Computed values

According to PBE, L12 TaIr3 (Pm-3m, No. 221) has a mass density of 20.86 g/cm3, a ⟨dNN⟩ of 2.773 Å, a lattice constant a of 3.921 Å and an average of the 12 shortest interatomic distances from the Ir site of 2.773 Å. In the lab, it shows a density of 20.6 g/cm³ (approximate) and a = 3.886 Å (diffraction). At the PBE level, ordered Na0.5Li0.5Zr2O4 (F-43m, No. 216) shows a mass density of 4.492 g/cm3, a ⟨dNN⟩ of 2.168 Å, a lattice constant a of 9.178 Å and an average of the 6 shortest interatomic distances from the Zr site of 2.161 Å. According to PBE+D3(BJ), 1T-HfSe2 (P-3m1, No. 164) has a mass density of 7.669 g/cm3, a ⟨dNN⟩ of 2.669 Å, a lattice constant a of 3.717 Å, a lattice parameter c of 6.087 Å and an average of the 3 shortest interatomic distances from the Se site of 2.669 Å. Experimentally, HfSe2 (P-3m1) has a density of 7.46 g/cm³ and a = 3.748, c = 6.159 Å (octahedral coordination). According to PBE, PtCu3 (Pm-3m) (remark: doubtful) has a mass density of 12.36 g/cm3. At the r2SCAN level, CdZn2SnSe2Te2 (Cmm2, No. 35) shows a mass density of 5.407 g/cm3, a ⟨dNN⟩ of 2.624 Å, a lattice constant a of 8.448 Å, a b of 9.720 Å, a lattice parameter c of 5.797 Å and an average of the 4 shortest interatomic distances from the Sn site of 2.941 Å. At the PBE level, BaSrHfSnO6 (F-43m, No. 216) shows a mass density of 7.131 g/cm3, a ⟨dNN⟩ of 2.249 Å, a lattice constant a of 8.319 Å and an average of the 6 shortest interatomic distances from the Sn site of 2.075 Å. According to PBEsol, Hg3Bi (Fm-3m, No. 225) has a mass density of 13.46 g/cm3, a ⟨dNN⟩ of 3.191 Å, a lattice constant a of 7.368 Å and an average of the 8 shortest interatomic distances from the Hg site of 3.191 Å. At the PBEsol level, BiCoO3 (R3c, No. 161) shows a mass density of 9.667 g/cm3, a ⟨dNN⟩ of 2.008 Å, a lattice constant a of 5.406 Å, a lattice parameter c of 12.86 Å and an average of the 6 shortest interatomic distances from the Co site of 1.937 Å. At the PBEsol level, CuPt-ordered Ga0.5Al0.5As shows a mass density of 4.483 g/cm3, a ⟨dNN⟩ of 2.456 Å, a lattice constant a of 4.013 Å, a lattice parameter c of 19.65 Å and an average of the 4 shortest interatomic distances from the As site of 2.457 Å. According to PBE+D3(BJ), PtTe2 (P-3m1, No. 164) has a mass density of 10.35 g/cm3, a ⟨dNN⟩ of 2.705 Å, a lattice constant a of 4.052 Å, a lattice parameter c of 5.081 Å and an average of the 3 shortest interatomic distances from the Te site of 2.705 Å. Measurements on it find a density of 10.16 g/cm³ (moncheite) and a = 4.023, c = 5.22 Å (CdI2 type, single crystal). According to r2SCAN, PbZnF4 (Cmc21, No. 36) has a mass density of 6.945 g/cm3, a ⟨dNN⟩ of 2.079 Å, a lattice constant a of 4.088 Å, a b of 14.65 Å, a lattice parameter c of 5.565 Å and an average of the 9 shortest interatomic distances from the Pb site of 2.636 Å. At the LDA level, SnO2 (Fd-3m, No. 227) shows a mass density of 3.008 g/cm3, a ⟨dNN⟩ of 1.890 Å, a lattice constant a of 8.731 Å and an average of the 4 shortest interatomic distances from the Sn site of 1.890 Å. When SnO2 (cassiterite, P42/mnm) is measured, the density is 6.9 g/cm³ (specific gravity). At the PBE level, ZrTaGe2 (Pmmm, No. 47) shows a mass density of 9.553 g/cm3, a ⟨dNN⟩ of 2.714 Å, a lattice constant a of 3.801 Å, a b of 3.876 Å, a lattice parameter c of 4.926 Å and an average of the 12 shortest interatomic distances from the Ge site of 2.986 Å. At the PBEsol level, TiWN2 (P4/mmm, No. 123) shows a mass density of 11.18 g/cm3, a ⟨dNN⟩ of 2.121 Å, a lattice constant a of 3.015 Å, a lattice parameter c of 4.242 Å and an average of the 6 shortest interatomic distances from the Ti site of 2.128 Å. At the PBE level, Ge2SnTiO6 (P4/mmm, No. 123) shows a mass density of 5.434 g/cm3, a ⟨dNN⟩ of 2.123 Å, a lattice constant a of 5.597 Å, a lattice parameter c of 3.979 Å and an average of the 12 shortest interatomic distances from the Ge site of 2.804 Å. According to rVV10, Al2B2N3Sb (P-6m2, No. 187) has a mass density of 3.398 g/cm3, a ⟨dNN⟩ of 2.199 Å, a lattice constant a of 3.800 Å, a lattice parameter c of 9.354 Å and an average of the 3 shortest interatomic distances from the Sb site of 2.194 Å.